Simulation summary

Mg₂Ir₂Li₃Zn (C222)
functional: DFT (PBEsol)
formation energy: -0.14 eV atom⁻¹

HfZrBi (I4mm), (110) surface, 10.6 Å film
functional: HLE17
WF: 4.31 eV

Cr₄AgZnTe₄Se₄ (Imm2)
functional: HISS
net magnetization: 0.80 μB/atom

tritin tetroxide (P2₁/c), Sn-site Hf (HfSn) (6-fold site), 1/12 substitution
functional: optB88-vdW
remark: doubtful: it includes the strain energy of another functional's geometry
substitutional energy: -6.28 eV

LiAlSi₂O₆ (C222), neutral Al interstitial (Alᵢ), 40 atoms per supercell
functional: r2SCAN+D3(BJ)-ATM
theoretical widest gap in the density of states around E_F: 2.713 eV
theoretical ε(lowest unoccupied) − ε(highest occupied): 1.169 eV

AuAl (Pnma)
functional: DFT (r2SCAN)
D_calc: 10.79 g/cm³
average nearest-neighbor distance: 2.588 Å
mean interatomic distance between gold and its 10 nearest neighbouring atoms: 2.821 Å
experimental value: AuAl (distorted MnP (B31) type, P21/m): density 11 g/cm³ (X-ray density, Guinier X-ray diffraction)

La₂NiCuSi₄ (Amm2), neutral Si-on-Ni antisite (SiNi), 32 atoms per supercell
functional: DFT (r2SCAN)
average displacement of first-nearest-neighbor atoms away from the defect site: 0.150 Å
maximum host-atom displacement Δr_max: 0.172 Å

rhombohedral barium bismuthate
functional: hybrid DFT (HSE06)
mean atomic volume: 16.4 A^3/atom
experimental value: volume 16.52 Å³/atom (diffraction)

LiAgCl₂ (P-4m2), Cl-site S (SCl), 1/16 substitution
functional: DFT (PBEsol)
M_tot per cell: 1 μ_B
maximum spin magnetic moment on a single atom: 0.329 μ_B

Rb₂MgCl₂Br₂ (I4/mmm)
functional: HSEsol
theoretical E_g: 5.41 eV

Hg2Zn6Se5STe2 (P1), far pair
functional: SCAN0
remark: doubtful: it includes the strain energy of another functional's geometry
energy of the pair relative to the two isolated defects: -0.095 eV

PtPdV₆Si₂Ge₂ (Pm)
functional: PET-OMat-S (machine-learned potential)
v_t (polycrystal): 2.588 km/s
elastic Debye temperature θ_D: 359.8 K

Y₄SnSbSe₂ (P2/m)
functional: PET-OMat-S (machine-learned potential)
B_0: 61 GPa

YScAu2Ga2, (11-20) film, about 9 Å thick, with Ag for the outermost Au
functional: DFT (PBEsol)
WF: 4.23 eV

Y₂BiSbO₈ (Cmmm)
functional: DFT (PBEsol)
v_t (polycrystal): 3.265 km/s
elastic Debye temperature θ_D: 453.2 K

Hf3B2Bi (P63/mmc), neutral B vacancy, 36-atom cell
functional: DFT (PBEsol)
electronic density of states near the Fermi level (within about 0.4 eV): 0.379 states/eV per atom

Ti₂GaC (R-3m), neutral Ga-site vacancy (VGa), 64 atoms per supercell
functional: DFT (r2SCAN)
average displacement of first-nearest-neighbor atoms away from the defect site: 0.007 Å
maximum host-atom displacement Δr_max: 0.070 Å

ordered Al₂In₀.₅Ga₀.₅NAs₂ (Cm)
functional: DFT (r2SCAN)
formation energy: -0.40 eV atom⁻¹

YScAsTe(11-20) surface (R3m), thickness t = 10.0 Å
functional: hybrid DFT (HSE06)
remark: doubtful: it includes the strain energy of another functional's geometry
surface energy γ: 1.02 J m-2

NbRu₂NiAl₂ (Amm2)
functional: BEEF-vdW
electronic density of states near the Fermi level (within about 0.4 eV): 0.581 states/eV per atom

BaSrBiF₂ (I4mm)
functional: DFT (LDA)
remark: without LO-TO splitting
highest Γ-point phonon frequency: 297 cm-1

Sc₂IrCu (P4/mmm), neutral Sc-site vacancy (VSc), 32 atoms per supercell
functional: hybrid DFT (HSE06)
electronic density of states near the Fermi level (within about 0.4 eV): 0.452 states/eV per atom

minium (red lead)
functional: hybrid DFT (HSE06)
remark: doubtful: it includes the strain energy of another functional's geometry
formation energy: -0.96 eV atom⁻¹
experimental value: formation enthalpy -171.7 kcal/mol (red lead, 298 K)

AuAg5In2 (Pbam)
functional: DFT (r2SCAN)
a-axis lattice constant: 5.982 Å
b-axis length: 11.91 Å
length of lattice vector c: 4.117 Å